Simulation summary

HSE06 run on BiIn₂P [I-42d] finished: E_f = -0.2 eV atom⁻¹
r²SCAN run on GePd₂SiTi₂ [R3m], +1.2% equibiaxial strain in (0001) (remark: doubtful) finished: ε(0) = 25
TASK run on BeSeTe₄Zn₄ [Imm2] finished: electron effective mass m* = 0.20 m₀
r²SCAN run on C₂GeSc₆Si [Fm-3m] finished: cell parameter a = 8.851 Å, mass density = 3.779 g/cm³, ⟨d_NN⟩ = 2.396 Å, shortest Si–neighbor distance in the first coordination shell = 3.129 Å, maximum distance from Si to its first-shell neighbors = 3.129 Å
PET-OMAD-S (machine-learned potential) run on AuMgSe₄Zn₂ [I-42m], +2.4% equibiaxial strain in (001) (remark: without LO-TO splitting) finished: highest Γ-point phonon frequency = 288 1/cm
WC run on BaInN [P4/nmm] finished: lowest q = 0 optical phonon frequency ν_opt (minus sign if imaginary) = 63.99 1/cm
HSE06 run on VNi5 [C2/m] finished: elastic-constant Debye temperature T_D = 478.0 K
LDA+U run on O₆Sn₂Ti [P-31m] finished: calculated electronic band gap = 2.4 eV
HSE06 run on CuO₂P₂Y₂Zn [P-4m2] finished: lowest q = 0 optical phonon frequency ν_opt (minus sign if imaginary) = 56.94 1/cm
HSE06 run on CuAl2-type FeGe₂ finished: density of electronic states g(E) within roughly 0.2 eV on either side of the Fermi level = 0.249 states/eV per atom, degree of spin polarisation around E_F = 31.94 %, largest local magnetic moment (spin contribution) = 2.678 μB [measured: ordered moment = 1.2 μB (for Fe)]
PBEsol run on AsC₂InTi₄ [P-6m2] finished: lowest q = 0 optical phonon frequency ν_opt (minus sign if imaginary) = 78.00 1/cm, ρ_ph(300 K) in the ab plane = 29.21 micro-ohm cm, phonon resistivity ρ_ph parallel to c at T = 300 K = 58.18 micro-ohm cm, electron-phonon interaction constant lambda = 0.559, 300 K electron mean free path = 5.208 nm
OFR2 run on ClHfS₂Tl [P2₁/m], uniaxial [010] strain of +1.5% finished: calculated E_g^dir = 1.480 eV
AM05 run on InN [F-43m], +0.8% equibiaxial strain in (001) finished: energy difference ΔE with respect to the unstrained lattice = 0.838 meV atom⁻¹, average in-plane stress (σ_xx + σ_yy)/2 (tensile > 0) = 1.027 GPa
PET-OMat-S (machine-learned potential) run on BiCdPSi [I2₁2₁2₁] finished: Voigt–Reuss–Hill shear modulus = 20.13 GPa, Hill-averaged Young's modulus = 52.81 GPa, highest phonon frequency at q = 0 for the cell used in the calculation = 393.4 1/cm, Poisson's ratio (Voigt–Reuss–Hill average) = 0.312, longitudinal wave speed c_L in a polycrystal = 3.586 km s⁻¹, shear sound speed (polycrystalline) = 1.876 km s⁻¹
PBEsol run on AgPS₃ [Immm] (remark: doubtful) finished: direction-averaged optical dielectric constant = 6.055, directionally averaged long-wavelength refractive index = 2.461
PBEsol run on Zn2Cd3HgO6 [P1] finished: average distance from Hg to its 4 nearest neighbors = 2.258 Å